Computed values

WHf3Si4 [Pmm2, No. 25] (same cell size and shape as WTi3Si4) was studied in LAK, where its electronic DOS in a window of about ±0.2 eV centered on the Fermi energy equals 0.347 states/eV per atom. AgZn [R-3m] was studied in r²SCAN, where its electronic DOS in a window of about ±0.2 eV centered on the Fermi energy equals 0.269 states/eV per atom, its average v_F equals 12.56 10⁵ m/s, its polycrystalline shear modulus in the Voigt-Reuss-Hill approximation equals 27.00 GPa, its Young's modulus (Voigt–Reuss–Hill average) equals 74.54 GPa, its total energy with respect to the CsCl structure type equals 17.36 meV/atom and its Hill-averaged Poisson ratio equals 0.380. MnFeGe4 [I422, No. 97] (+2% equibiaxial strain in (100)) was studied in PBE, where its electronic DOS in a window of about ±0.2 eV centered on the Fermi energy equals 0.566 states/eV per atom, its spin polarisation near the Fermi level equals -27.59 % and its largest on-site spin moment equals 1.524 Bohr magnetons. Within GFN1-xTB (tight binding), a sheet of WPt2S6 is found to have an electronic DOS in a window of about ±0.2 eV centered on the Fermi energy of 0.871 states/eV per atom. IrCoNi2Si4 [Pm] (+2.4% biaxial strain in the (001) plane) was studied in PBEsol, where its electronic DOS in a window of about ±0.2 eV centered on the Fermi energy equals 0.353 states/eV per atom, its E(ε) − E(0) equals 13.24 meV/atom and its half-trace of the in-plane stress tensor (compression negative) equals 7.080 GPa. Within PBE, YIn3N4 [Pm-3m, No. 221] (remark: doubtful) is found to have an electronic DOS in a window of about ±0.2 eV centered on the Fermi energy of 0.016 states/eV per atom. FeCo2Ni4Au [Pmm2, No. 25] (+2% equibiaxial strain in (100)) was studied in PBEsol, where its electronic DOS in a window of about ±0.2 eV centered on the Fermi energy equals 1.034 states/eV per atom, its spin polarisation near the Fermi level equals -68.39 %, its largest on-site spin moment equals 2.704 Bohr magnetons, its E(ε) − E(0) equals 6.202 meV/atom and its half-trace of the in-plane stress tensor (compression negative) equals 4.306 GPa. Measurements on La2Co2O3Se2 (I4/mmm) find an ordered moment of 3.29 μB (for Co, neutron powder diffraction). Within LDA, La2Co2O3Se2 [I4/mmm, No. 139] (ferromagnetically ordered) is found to have an electronic DOS in a window of about ±0.2 eV centered on the Fermi energy of 0.734 states/eV per atom, a spin polarisation near the Fermi level of -18.95 % and a largest on-site spin moment of 1.943 Bohr magnetons. Within PBEsol, Cr2MnB2 [P4/mbm, No. 127] (remark: not the ground state) is found to have an electronic DOS in a window of about ±0.2 eV centered on the Fermi energy of 0.863 states/eV per atom, a spin polarisation near the Fermi level of 10.01 % and a largest on-site spin moment of 0.543 Bohr magnetons. SbAlP2 [P-4m2] was studied in r2SCAN+D3(BJ), where its electronic DOS in a window of about ±0.2 eV centered on the Fermi energy equals 0.332 states/eV per atom and its average v_F equals 5.262 10⁵ m/s. fluorite-type PtSn2 [Fm-3m] was studied in PBE, where its electronic DOS in a window of about ±0.2 eV centered on the Fermi energy equals 0.373 states/eV per atom and its average v_F equals 8.687 10⁵ m/s. L12-ordered NiPt3 was studied in r²SCAN (remark: not the ground state), where its electronic DOS in a window of about ±0.2 eV centered on the Fermi energy equals 1.335 states/eV per atom, its average v_F equals 3.214 10⁵ m/s, its spin polarisation near the Fermi level equals -46.19 % and its largest on-site spin moment equals 1.014 Bohr magnetons.